First-principles data

crystal & symmetry & case & experiment & functional & result \\
\hline
InGaAl2P4 & Cm & - & - & DFT-PBE & theoretical smallest valence-to-conduction band gap at the same k-point 1.566 eV \\
H3Cu2O3Cl & R-3m & +0.8% biaxial strain in the (10-10) plane & unstrained H3Cu2O3Cl (R-3m): volume = 10.50 Å³/atom (diffraction) & MACE-MPA-0 (machine-learned potential) & average volume per atom 11.2 A^3/atom \\
TaSi5C6 & No. 6 & - & - & DFT-PBE & average volume per atom 11.2 A^3/atom \\
ordered ZrS1.5Te0.5 & No. 31 & -2% biaxial strain in the (010) plane & - & DFT-PBE & theoretical bandgap energy 0.00 eV \\
Cr2YB6 & No. 71 & - & - & DFT-r2SCAN & DOS within ~0.2 eV of EF 0.413 states/eV per atom \\
alpha-Ta5Si3 & I4/mcm & - & formation enthalpy = -335 kJ/mol (298 K) & DFT-PBE & formation enthalpy -0.61 eV per atom \\
Ti2Nb3Si3 & No. 193 & on the lattice of Zr3Ti2Si3 & - & DFT-r2SCAN & DOS within ~0.4 eV of EF 0.900 states/eV per atom \\
ordered CuBr0.5I0.5 & No. 26 & - & - & HSEsol & theoretical bandgap energy 2.22 eV \\
BaSrZr2O6 & Amm2 & - & - & DFT-PBEsol & lowest Γ-point phonon frequency excluding acoustic modes (imaginary reported as negative) -29.87 cm^-1 \\
Hf2RbPCl6 & No. 123 & - & - & PET-OMat-S (machine-learned potential) & formation enthalpy -1.12 eV per atom \\
LiAgS & No. 63 & +2% biaxial strain in the (010) plane & - & DFT (LDA) & cell length a 4.597 Å; b lattice parameter 6.311 Å; unit-cell parameter c 7.250 Å; density 4.638 g/cm³; mean nearest-neighbor separation 2.366 Å; shortest Li nearest-neighbour distance 2.397 Å \\
CuRhCs4C4 & No. 164 & +1.5% biaxial strain in the (11-20) plane & - & DFT-PBEsol & theoretical bandgap energy 0.99 eV \\